Calculated properties

[PBEsol+D3] 2H-zinc monosulfide: bulk modulus = 88 GPa; vs experiment: bulk modulus 76.4 GPa (single crystal)
[PBE] cubic TiOsTe in No. 216: bulk modulus = 160 GPa
[PET-OMAD-S (machine-learned potential)] rhombohedral Sr2Hg4CdAl in No. 166: bulk modulus = 43 GPa
[SevenNet-l3i5 (machine-learned potential)] Fe2Re in P63/mmc: bulk modulus = 263 GPa
[EAM (force field)] fcc titanium: bulk modulus = 98 GPa; vs experiment: Ti (P63/mmc): bulk modulus 110 GPa (polycrystal, 99.0% Ti, annealed bar)
[MACE-MPA-0+D3(BJ) (machine-learned potential)] hexagonal In4SeS3 in No. 187: bulk modulus = 37 GPa
[EAM (force field)] CoNi2Al3 in P2/m: bulk modulus = 156 GPa
[SevenNet-0 (machine-learned potential)] orthorhombic ScGaTa2O8 in No. 44: bulk modulus = 190 GPa
[PBE] palladium: bulk modulus = 168 GPa; vs experiment: bulk modulus 187 GPa (fcc)
[GFN1-xTB (tight binding)] GeSi2 in P-3m1: bulk modulus = 81 GPa
[MACE-MPA-0 (machine-learned potential)] orthorhombic Ta2TiSi6 in No. 21: bulk modulus = 222 GPa
[PBE] cubic YPdCd in No. 216: bulk modulus = 69 GPa